First-principles data

According to HISS, ordered InP₀.₅Sb₀.₅ (space group C2/m, #12) has a calculated band gap of 0.0 eV. At the HSEsol level, silver ((111) in-plane biaxial strain of +1.5%) shows a density of states within about 0.2 eV of the Fermi level of 0.236 states/eV per atom and a mean Fermi velocity of 16.15 10⁵ m/s. At the SOGGA level, VW₃ intermetallic (space group Fm3̄m, #225) shows an energy of formation of -0.1 eV per atom. At the HSE06 level, AuCd2GaTe4 (space group I-42m) shows a volume of 33 Å³ per atom. According to r2SCAN, WCo2 (space group Cmcm) has an energy of formation of 0.2 eV per atom. At the HSE12 level, SnTe2 (space group P-3m1) shows a calculated band gap of 0.0 eV. At the PBEsol level, La₃Y₂LuSb₃As₃ (space group Cm, #8) shows an energy of formation of -1.3 eV per atom. According to LC-ωPBE, rubidium potassium rhenium oxide (RbK₂ReO₄) (space group I4̄, #82) ((001) in-plane biaxial strain of -1.6%) has a calculated smallest direct gap of 9.249 eV, an energy relative to the unstrained cell of 2.237 meV/atom and a mean in-plane stress, positive in tension of -1.150 GPa. At the HISS level, Ti₂NbNi intermetallic (space group P4/mmm, #123) (remark: doubtful: it relaxed to a cell whose proportions differ from the given one's by over 8%) shows a calculated band gap of 0.0 eV. According to HSE06, TiNbMoCu₅ intermetallic (space group P4/mmm, #123) has a density of states within about 0.2 eV of the Fermi level of 0.563 states/eV per atom. According to r²SCAN+rVV10, gallium germanium telluride (space group C2/m, #12) (+0.75% [100] uniaxial strain) (remark: without LO-TO splitting) has a top optical phonon of 296 cm⁻¹. As measured, unstrained GaGeTe (alpha, trigonal layered, R-3m) has a highest zone-centre phonon of 296 cm⁻¹ (300 K, Raman scattering). According to r2SCAN, titanium tungsten boride (Ti₂WB₆) (space group R3̄m, #166) has an energy of formation of -0.8 eV per atom. According to HSE12+SOC, lanthanum ruthenium rhodium boride (LaRuRh₂B) (space group P4/mmm, #123) has a density of states within about 0.2 eV of the Fermi level of 0.394 states/eV per atom. At the r²SCAN+rVV10 level, L10 iron platinum (space group P4/mmm, #123) shows a calculated band gap of 0.0 eV. According to AM05, hexagonal cadmium sulphide (+1% [0001] uniaxial strain) has a lowest optical phonon at the zone centre (negative if imaginary) of 47.03 cm⁻¹. According to r²SCAN+D3(BJ), KSnFI₂ (space group P2₁/m, #11) (+3% (001) biaxial strain, out-of-plane dimension fixed) has a lowest optical phonon at the zone centre (negative if imaginary) of 29.14 cm⁻¹. According to rVV10, ordered TiTe₂.₅Se₀.₅ (space group Pm, #6) has a volume of 27 Å³ per atom. At the SevenNet-0 (machine-learned potential) level, CdBe₇S₅Se₃ (space group P3m1, #156) ((0001) in-plane biaxial strain of +1.5%) shows a volume of 17 Å³ per atom. At the PBEsol level, Rb₃SeO₄H (space group P4̄3m, #215) (remark: without LO-TO splitting) shows a top optical phonon of 822 cm⁻¹. According to r2SCAN, Cd₃Hg₂STe₄ (space group R3m, #160) has a lowest optical phonon at the zone centre (negative if imaginary) of 16.01 cm⁻¹. According to r2SCAN, Ni₆BSi₂ (space group P6̄2m, #189) has an energy of formation of -0.5 eV per atom. According to PBEsol+DMFT, NiCuTe (space group F-43m) has a calculated band gap of 0.0 eV. According to r2SCAN, Nb₂Ni intermetallic (space group I4/mcm, #140) ((100) in-plane biaxial strain of +0.8%) has a density of states within about 0.2 eV of the Fermi level of 1.108 states/eV per atom, an energy relative to the unstrained cell of 1.727 meV/atom and a mean in-plane stress, positive in tension of 2.194 GPa. At the PBEsol level, ordered Ti₂Mg₀.₇₅Cd₀.₂₅ (space group C2/m, #12) shows an energy of formation of 0.0 eV per atom. At the PBEsol level, tetragonal zircon BiVO4 (space group I41/amd) (+1.6% biaxial strain in the (001) plane) (remark: without LO-TO splitting) shows a top optical phonon of 849 cm⁻¹. In the lab, unstrained BiVO4 (I41/amd) shows a highest zone-centre phonon of 858 cm⁻¹ (Raman). According to LAK, ordered CdS₀.₂Te₀.₈ (space group R3m, #160) has a calculated smallest direct gap of 0.876 eV. According to PBEsol, magnesium orthovanadate (space group Cmce, #64) ((001) in-plane biaxial strain of +1%) has an energy relative to the unstrained cell of 1.444 meV/atom and a mean in-plane stress, positive in tension of 2.066 GPa. At the r2SCAN level, MgScNS (space group P4/mmm, #123) (remark: doubtful: two programs disagree under PBEsol) shows a mean electronic relative permittivity of 7.880 and a long-wavelength refractive index (mean over directions) of 2.807. At the HSE06 level, CsGaTe2 (space group C2/c) (on the lattice of CsGaSe2) shows a calculated band gap of 1.9 eV. At the r2SCAN level, platinum selenide (PtSe) (space group P4₂/mmc, #131) (cell parameters taken from PtS) shows a mean distance to the nearest neighbour of 2.322 Å and a mean distance from the Se site to its 4 nearest neighbours of 2.322 Å. At the r2SCAN level, K2HgSe (space group Fm-3m) shows a volume of 31 Å³ per atom. At the r²SCAN+D3(BJ) level, AgBSe2 (space group C2/m) shows an energy of formation of -0.1 eV per atom.